{"formula": "ZnSnO2", "sg": "P4mm", "xc": "PBE+D3(BJ)", "remark": "doubtful", "average volume per atom [Å^3/atom]": 16.8}
{"formula": "ordered As2S1.5Se1.5", "sg": "Cm", "case": "(100) biaxial strain, ε = -0.75%", "xc": "PBE+D3(BJ)", "average volume per atom [Å^3/atom]": 21.5}
{"formula": "zincblende Si0.5Ge0.5", "xc": "DFT-PBE", "average volume per atom [Å^3/atom]": 22.1}
{"formula": "TaWO4", "sg": "P-421m", "case": "-3% uniaxial strain along [100]", "xc": "DFT-r2SCAN", "average volume per atom [Å^3/atom]": 11.4}
{"formula": "Mg6CrNi3O12", "sg": "R32", "xc": "PBE+U", "average volume per atom [Å^3/atom]": 10.4}
{"formula": "Cs2ZnSeSO6", "sg": "R-3m", "xc": "DFT (LDA)", "average volume per atom [Å^3/atom]": 15.7}
{"formula": "VO2", "sg": "I4/mmm", "case": "+2% uniaxial strain parallel to [001]", "xc": "SevenNet-0 (machine-learned potential)", "average volume per atom [Å^3/atom]": 24.8, "measured": "unstrained VO2 (P21/c): volume = 9.84 Å³/atom (diffraction)"}
{"formula": "Ni3Sn2Bi2", "sg": "C2/m", "case": "+1.5% biaxial strain in the (001) plane", "xc": "PET-OMAD-S (machine-learned potential)", "average volume per atom [Å^3/atom]": 19.1}
{"formula": "W2Co2CuAl3", "sg": "Pmmm", "case": "(100) biaxial strain, ε = +1.5%", "xc": "EAM (force field)", "remark": "doubtful: it relaxed to a cell whose proportions differ from the given one's by over 8%", "average volume per atom [Å^3/atom]": 14.8}
{"formula": "Cu7Zn", "sg": "P2/m", "xc": "SevenNet-0 (machine-learned potential)", "average volume per atom [Å^3/atom]": 12.1}
{"formula": "MgHg3S3Se", "sg": "Pm", "case": "+2% biaxial strain in the (001) plane", "xc": "SevenNet-0 (machine-learned potential)", "average volume per atom [Å^3/atom]": 27.4}
{"formula": "CsCl-type IrGa", "sg": "Pm-3m", "xc": "DFT-r2SCAN", "average volume per atom [Å^3/atom]": 13.9, "measured": "volume = 13.55 Å³/atom (diffraction)"}
{"formula": "NiWO4", "sg": "Cmmm", "case": "↑↓↑↓ spin stacking of (010) planes", "xc": "optB88-vdW", "average volume per atom [Å^3/atom]": 10.7, "measured": "NiWO4 (P2/c): volume = 10.65 Å³/atom (diffraction)"}
{"formula": "Ru2RhNi", "sg": "P3m1", "xc": "DFT-PBE", "average volume per atom [Å^3/atom]": 13.3}
{"formula": "cubic perovskite YAlO3", "sg": "Pm-3m", "case": "at 5 GPa", "xc": "DFT (LDA)", "average volume per atom [Å^3/atom]": 9.5, "measured": "YAlO3 (P63/mmc) at ambient pressure: volume = 12.34 Å³/atom (diffraction)"}
{"formula": "SnSiGeO6", "sg": "P2", "xc": "rigid-ion Morse (force field)", "average volume per atom [Å^3/atom]": 18.0}
{"formula": "NbMoV2O8", "sg": "Pmmm", "case": "(001) biaxial strain, ε = +1.6%", "xc": "DFT-PBE", "average volume per atom [Å^3/atom]": 11.3}
{"formula": "orthorhombic MgGeN2", "sg": "Pna21", "case": "-3% biaxial strain in the (001) plane", "xc": "DFT (LDA)", "average volume per atom [Å^3/atom]": 11.0}
{"formula": "InAg7O4", "sg": "R-3m", "xc": "MACE-MPA-0 (machine-learned potential)", "remark": "doubtful: it relaxed to a cell whose proportions differ from the given one's by over 8%", "average volume per atom [Å^3/atom]": 19.1}
{"formula": "ScGaAlN3", "sg": "Imm2", "case": "(001) biaxial strain, ε = -1%", "xc": "PET-MAD-S 1.6+D3(BJ) (machine-learned potential)", "average volume per atom [Å^3/atom]": 9.4}
{"formula": "Ti5Al2C3 MAX phase", "xc": "SevenNet-l3i5 (machine-learned potential)", "average volume per atom [Å^3/atom]": 13.3}
{"formula": "ordered GaP0.4As0.6", "sg": "I-4m2", "case": "-1% uniaxial strain parallel to [100]", "xc": "GFN1-xTB (tight binding)", "average volume per atom [Å^3/atom]": 23.2}
{"formula": "ordered Si0.5Sn0.5", "sg": "R-3m", "xc": "PET-OMAD-S (machine-learned potential)", "average volume per atom [Å^3/atom]": 26.5}
{"formula": "Hf2WMoN4", "sg": "C2/m", "case": "at 1.5 GPa", "xc": "DFT-PBE", "average volume per atom [Å^3/atom]": 10.8}
{"formula": "InAlZnO4", "sg": "R3m", "xc": "SevenNet-l3i5 (machine-learned potential)", "average volume per atom [Å^3/atom]": 11.6}
{"formula": "Mg2In2O5", "sg": "P63/mmc", "case": "-2% biaxial strain in the (11-20) plane", "xc": "PET-MAD-S 1.6 (machine-learned potential)", "average volume per atom [Å^3/atom]": 12.7}
{"formula": "rocksalt LiF", "xc": "PET-MAD-S 1.6 (machine-learned potential)", "average volume per atom [Å^3/atom]": 8.0, "measured": "volume = 8.17 Å³/atom (diffraction)"}
{"formula": "Cs2TaNbO6", "sg": "Fm-3m", "xc": "DFT-PBE", "average volume per atom [Å^3/atom]": 14.2}
{"formula": "B20 NiSi", "sg": "P213", "xc": "SevenNet-0 (machine-learned potential)", "average volume per atom [Å^3/atom]": 11.5, "measured": "NiSi (Pnma): volume = 12.10 Å³/atom (diffraction)"}
{"formula": "ScZnAlC2", "sg": "P-4m2", "xc": "DFT-PBEsol", "average volume per atom [Å^3/atom]": 13.2}
{"formula": "H", "sg": "I4/mmm", "case": "+2.4% uniaxial strain along [001]", "xc": "PET-MAD-S 1.6+D3(BJ) (machine-learned potential)", "average volume per atom [Å^3/atom]": 13.9}
{"formula": "CaHfO2F2", "sg": "R3m", "xc": "SevenNet-0 (machine-learned potential)", "average volume per atom [Å^3/atom]": 12.5}